DFT results

Calculations on KMg2Cd2As3 (R-3m) with HSE yield a theoretical VBM–CBM gap of 0.81 eV.
Calculations on a (001)-oriented F2O4Pb2S surface (No. 15) (film thickness 12.3 Å) with HSE yield a theoretical VBM–CBM gap of 5.27 eV.
Measurements on GaTe0.5Se0.5 (alloy, monoclinic, C2/m) find a band gap of 1.8 eV (nanostructure, photoluminescence). With HSE06+D3(BJ), we obtain for a sheet of ordered GaTe0.5Se0.5 (No. 12) (3 layers thick) a theoretical VBM–CBM gap of 1.57 eV.
Calculations on a (100)-oriented CuNb6Ni surface (No. 139) (film thickness 6.9 Å) with HSE yield a theoretical VBM–CBM gap of 0.00 eV.
Calculations on a (10-10) film of Rb2LiCrI6 (about 14 Å thick (on the ordered crystal's own axes), with Br for the outermost I) with HSE03 yield a theoretical VBM–CBM gap of 1.88 eV.
Calculations on ordered NbW0.8Mo0.2 (No. 123) with HISS yield a theoretical VBM–CBM gap of 0.00 eV.
With HSE, we obtain for a (101)-oriented Fe4RhZr5 surface (No. 123) (film thickness 9.3 Å) a theoretical VBM–CBM gap of 0.00 eV.
With HSE, we obtain for ordered In0.5Al0.5Sb (No. 115) a theoretical VBM–CBM gap of 1.15 eV.
With HSE, we obtain for Ag2CoNb4 (No. 65) a theoretical VBM–CBM gap of 0.00 eV.
With HSE, we obtain for the (10-11) surface of ScPt3Ga3 (R-3) (11.0 Å film) a theoretical VBM–CBM gap of 0.00 eV.
With HSE, we obtain for a (110)-oriented half-Heusler NiSbTi surface (film thickness 8.3 Å) a theoretical VBM–CBM gap of 0.00 eV.
When bulk CeO2 (Fm-3m) is measured, the band gap is 3.2 eV (bulk). With HSEsol, we obtain for the (111) facet of ceria (CeO2) (No. 225) (film thickness 12.5 Å) a theoretical VBM–CBM gap of 3.54 eV.
Calculations on a (110)-oriented AtFr surface (No. 221) (film thickness 9.9 Å) with HSE yield a theoretical VBM–CBM gap of 3.25 eV.
Calculations on the (100) surface of InAl4PSb4 (I-4) (19.2 Å film) with TASK yield a theoretical VBM–CBM gap of 1.05 eV.
With HISS, we obtain for a (001) film of AgInSr3 (approximately 11 Å in thickness, {110}-oriented in the parent tetragonal frame, gallium in place of the outermost indium) a theoretical VBM–CBM gap of 0.00 eV.
With HSE, we obtain for a (11-20) film of AlSr (approximately 9 Å thick, with Sn on the outermost Al sites) a theoretical VBM–CBM gap of 0.00 eV.
Calculations on Ba3N3Ru (No. 176) with r²SCAN+SOC yield a theoretical VBM–CBM gap of 0.00 eV.
Calculations on As2S6Sr (No. 162) with HSE12 yield a theoretical VBM–CBM gap of 1.43 eV.
Calculations on Ag2Ga4La3 (No. 12) with SOGGA yield a theoretical VBM–CBM gap of 0.00 eV.
With r²SCAN+SOC, we obtain for a (11-20)-oriented HfP2Sr surface (No. 160) (film thickness 9.6 Å) (remark: doubtful: the gap is so narrow that the bands may be crossed or inverted) a theoretical VBM–CBM gap of 0.07 eV.
Calculations on a (100) film of B2IrNi3 (t_film ≈ 11 Å, surface ∥ parent {111}_cubic, outermost Ir → Rh) with HSE yield a theoretical VBM–CBM gap of 0.00 eV.
With r²SCAN+D3(BJ), we obtain for the (001) surface of SrLa2SnO6 (P21/c) (6.0 Å film) a theoretical VBM–CBM gap of 2.90 eV.
With SOGGA, we obtain for a (010) film of NiRb2S2 (thickness ≈ 11 Å, indices referred to the ordered cell, Se substituted for the outermost S) a theoretical VBM–CBM gap of 0.00 eV.
As measured, Sc2Se3 (Fddd) has a band gap of 2.13 eV. Calculations on Sc2Se3 (Fddd) with r²SCAN yield a theoretical VBM–CBM gap of 0.98 eV.
With TM, we obtain for Ni3AgAl2 (P4/mmm) a theoretical VBM–CBM gap of 0.00 eV.
Calculations on the (101) surface of SrGaAlS4 (P4/nbm) (9.2 Å film) with HSE yield a theoretical VBM–CBM gap of 3.58 eV.
With PBE0+SOC, we obtain for AgAu3Ga4O8 (No. 166) a theoretical VBM–CBM gap of 1.85 eV.
When HfO2 (phase not stated) is measured, the band gap is 6.0 eV (gate dielectric). Calculations on HfO2 (No. 12) with OFR2 yield a theoretical VBM–CBM gap of 4.59 eV.
Calculations on a (101)-oriented Ag2InY3 surface (No. 123) (film thickness 13.7 Å) with r²SCAN yield a theoretical VBM–CBM gap of 0.00 eV.
With HSE, we obtain for the (110) surface of Ca5Pd4Ag (P4/mmm) (9.9 Å film) a theoretical VBM–CBM gap of 0.00 eV.
With HSE12s, we obtain for the (11-20) surface of Al3BN2P2 (P3m1) (6.6 Å film) a theoretical VBM–CBM gap of 2.45 eV.
Calculations on a (010)-oriented C4HfMoTi2 surface (No. 12) (film thickness 4.6 Å) with GGA-PBEsol yield a theoretical VBM–CBM gap of 0.00 eV.